Calculated properties

| Compound | Symmetry | System | Theory | Remark | Result | experiment |
|---|---|---|---|---|---|---|
| BaTiNi2Sb2 | R3m | (11-20) surface, 6.4 Å film | PBE | doubtful: the gap is so narrow that the bands may be crossed or inverted | computed lowest direct bandgap 0.076 eV | - |
| PbSnSTe(11-20) slab | R3m | 8.8 Å thick | revTPSS | - | ionisation energy 4.59 eV | - |
| Ge2Al2S5 | P-3m1 | - | SevenNet-0 (machine-learned potential) | doubtful: it includes the strain energy of another functional's geometry | formation enthalpy -0.57 eV/atom | - |
| CuAu-ordered copper indium selenide | - | substitutional Pb on the In site, sublattice concentration 1/8 | WC | doubtful: it includes the strain energy of another functional's geometry | ΔE_sub 1.01 eV | - |
| villiaumite (sodium fluoride) | - | - | PW91 | - | formation enthalpy -2.76 eV/atom | formation enthalpy = -573.6 kJ/mol (villiaumite, 298 K) |
| CaZnCu4 | P-6m2 | - | LDA | - | formation enthalpy -0.13 eV/atom | - |
| AgLiCl2 | R-3m | (10-10) surface, 7.5 Å film | r2SCAN | - | specific surface energy 0.34 J m-2 | - |
| zinc-blende aluminium arsenide | F-43m | - | PBE | - | V/N 23.6 A^3/atom | volume = 22.67 Å³/atom (diffraction) |
| ordered Hf0.75Zr0.25Se0.25S1.75 | - | two-dimensional (2D) nanosheet | PBE0@PBE | - | ionisation energy 7.08 eV | - |
| arsenious oxide | Fdd2 | two-dimensional (2D) nanosheet, 2 ML | r²SCAN+D3(BJ) | - | electron affinity 2.03 eV | - |
| inverse perovskite Ba3PbO | Pm-3m | - | SevenNet-l3i5 (machine-learned potential) | - | formation enthalpy -1.40 eV/atom | - |
| ordered Cd0.5Zn0.5O | Cm | neutral Zn vacancy, +3% biaxial strain in the (10-10) plane of the ordered structure, 36-atom supercell, referenced to the pure elements | SevenNet-0 (machine-learned potential) | - | E_form 4.65 eV | - |
| ordered Sn0.25Ge0.75S0.375Se0.625 | Pm | two-dimensional (2D) nanosheet, 2 ML | PBE | doubtful: the reference from which the result counts may be unsound | ionisation energy 4.66 eV | - |
| Mg3Sc(111) slab | Pm-3m | 7.8 Å thick | revPBE | - | E_vac − E_F 3.58 eV | - |
| PbMgSe2 | R-3m | substitutional Sb on the Mg site, sublattice concentration 1/7 | r2SCAN | - | unit-cell edge length a 4.093 Å; cell length c 20.98 Å; avg. dopant–NN distance (6 neighbors) 2.872 Å; atomic volume change ΔΩ/Ω_0 1.867 % | - |
| HfSn3S8 | C2/m | two-dimensional (2D) nanosheet, thickness 1 layer | PBE+D3(BJ) | - | electron affinity 5.78 eV | - |